DFT results

MoWNi6 (space group P4/mmm), superlattice with a 1 + 1 repeat / OFR2 / average volume per atom: 11.7 Å^3/atom
Co2Al2Ga (space group P-3m1) / r2SCAN / average volume per atom: 13.3 Å^3/atom
TaNb2SiGe (space group Cmmm), superlattice with a 2 + 2 repeat / PBEsol / average volume per atom: 15.9 Å^3/atom
Zr2PtCo3Si2Ge2 (space group Pmm2), superlattice with a 1 + 1 repeat / r2SCAN / average volume per atom: 14.4 Å^3/atom
TaTeSe3 (space group Ama2) / HSE06 / average volume per atom: 24.2 Å^3/atom
ScNiGa (space group Imma) / r2SCAN+rVV10 / average volume per atom: 14.9 Å^3/atom
NaTaO3 (space group R3c) / r2SCAN / average volume per atom: 11.8 Å^3/atom; vs experimental value: NaTaO3 (Pnma): volume = 12.54 Å³/atom (diffraction)
Cu3FeSe2S2 (space group P-42m), superlattice with a 2 + 2 repeat / PBEsol / average volume per atom: 19.1 Å^3/atom
RbGaAsH (space group P63mc) / PBEsol / average volume per atom: 22.8 Å^3/atom
In4TeS (space group C2/m), 2 + 2 superlattice / PBEsol / average volume per atom: 26.9 Å^3/atom
MoPd2 (space group I4/mmm) / PBEsol / average volume per atom: 14.6 Å^3/atom
Sr2FeCuO4 (space group Amm2), superlattice with a 1 + 1 repeat / PBEsol / average volume per atom: 14.1 Å^3/atom
HfTiGe4 (space group Amm2) / PBEsol / average volume per atom: 16.6 Å^3/atom
NbPd4 (space group I4/m) / BEEF-vdW / average volume per atom: 15.9 Å^3/atom
Sn2Bi2Te3Se3 (space group P-1), superlattice with a 2 + 2 repeat / rev-vdW-DF2 / average volume per atom: 30.5 Å^3/atom
ST12 Si / r2SCAN / average volume per atom: 18.3 Å^3/atom; vs experimental value: Si (Fd-3m): volume = 20.02 Å³/atom (300 K, diffraction)